Calculated properties

| Crystal | Space group | System | Method | Cell volume per atom [Å^3/atom] | expt. |
|---|---|---|---|---|---|
| orthorhombic CePt | Cmcm | +3.6% uniaxial deformation along [100] | PET-OMat-S (machine-learned potential) | 23.8 | unstrained CePt (Cmcm): volume = 23.78 Å³/atom (diffraction) |
| tetragonal lanthanum chromate(V) | I4_1/a | AFM, alternating (001) planes | r²SCAN | 13.4 | - |
| tetragonal Ti6MnCo | I4/mmm | pressure: 3 GPa | SevenNet-0 (machine-learned potential) | 15.2 | - |
| A15 V3Co | - | ε_biax = +2% in the (110) plane | PBEsol | 12.4 | - |
| rhombohedral Sr6AgPt | R-3 | - | r²SCAN | 45.3 | - |
| PdTe5 | C2/m | - | TM | 27.8 | - |
| rhombohedral Cu2NiSn | R3m | - | PET-OMat-S (machine-learned potential) | 13.9 | Cu2NiSn (Fm-3m): volume = 13.26 Å³/atom (diffraction) |
| V2Ti3Si4 | P21/c | - | PBEsol | 14.1 | - |
| trigonal Ga7AlSe5S3 | P3m1 | - | HSE06+D3 | 24.0 | - |
| monoclinic NaLa2TlSe3S | Pm | - | r²SCAN | 30.1 | - |
| tetragonal SrMg6Al2 | P4/mmm | ε_biax = -0.75% in the (001) plane | rSCAN | 24.1 | - |
| hexagonal HfAuZn4 | P6/mmm | - | OFR2 | 15.5 | - |
| In5NAs3Sb | R3m | - | PBEsol | 26.6 | - |
| Cu2GeSSe2 | Cmc21 | - | r²SCAN | 20.4 | - |
| Zr2NbReS8 | Imm2 | +1.5% uniaxial strain along [001] | r2SCAN+D3(BJ) | 20.4 | - |
| cubic ZrRuCoMg | F-43m | - | MACE-MPA-0 (machine-learned potential) | 15.7 | - |
| monoclinic Rb4ZnCdPbSn | Cm | - | MACE-MPA-0 (machine-learned potential) | 42.3 | - |
| orthorhombic Mg2AsN3 | Cmc2_1 | - | MACE-MPA-0 (machine-learned potential) | 12.5 | - |
| Mg2AuZn3 | R-3m | - | r²SCAN | 16.5 | - |
| tetragonal Rh6CuNiAl4 | I4/mmm | ε_biax = +2.4% in the (001) plane | PBEsol | 13.2 | - |
| monoclinic Co4Cu5Ni | P2/m | +0.8% uniaxial deformation along [100] | r²SCAN | 11.3 | - |
| VFe5Cu2 | I4/mmm | - | SevenNet-0 (machine-learned potential) | 11.6 | - |
| L12 TiRh3 | - | ε_biax = +3.6% in the (110) plane | MACE-MPA-0 (machine-learned potential) | 15.1 | unstrained TiRh3 (Pm-3m): volume = 13.96 Å³/atom (diffraction) |
| cubic MoPt3 | Pm-3m | ε_biax = +0.75% in the (001) plane | r²SCAN | 15.6 | - |
| TeAsI | P21/m | - | rev-vdW-DF2 | 32.7 | - |
| Pb4SnS3Se2 | I4/mmm | +1% uniaxial strain along [110] | N12 | 27.1 | - |
| NaLaTi2O6 | P4/mmm | at 10 GPa | PBEsol | 11.0 | - |
| tetragonal triiron boride | I-42m | ε_biax = -3% in the (001) plane | PBEsol | 8.8 | - |
| rhombohedral In2Ga2AsSb3 | R-3m | -1.5% uniaxial deformation along [0001] | PET-OMAD-S (machine-learned potential) | 24.0 | - |
| Ti4WCu3 | P4/mmm | - | PBEsol | 14.5 | - |
| orthorhombic Fe3Ni | Immm | pressure: 4 GPa | PET-OMat-S (machine-learned potential) | 11.3 | - |
| monoclinic ordered ZrS1.5Se0.5 | Pm | - | rev-vdW-DF2 | 23.1 | - |